Computed values

monoclinic AlNbO4 (C2/m) / GGA-PBEsol / D_calc 4.330 g/cm³ / average nearest-neighbor distance 1.861 Å / lattice parameter a 12.15 Å / b lattice parameter 3.767 Å / unit cell dimension c 6.471 Å / conventional unit-cell parameter β 107.8 degrees; vs observed: a = 12.156, b = 3.735, c = 6.489 Å (X-ray powder diffraction, on the paper's own axes)
Mo3WSe12 (P4) / PBE+D3(BJ) / D_calc 5.387 g/cm³ / average nearest-neighbor distance 2.351 Å / lattice parameter a 6.186 Å / unit cell dimension c 11.43 Å / mean separation ⟨d⟩ between tungsten and its 5 closest neighbors 2.415 Å / mean separation ⟨d⟩ between molybdenum and its 5 closest neighbors 2.418 Å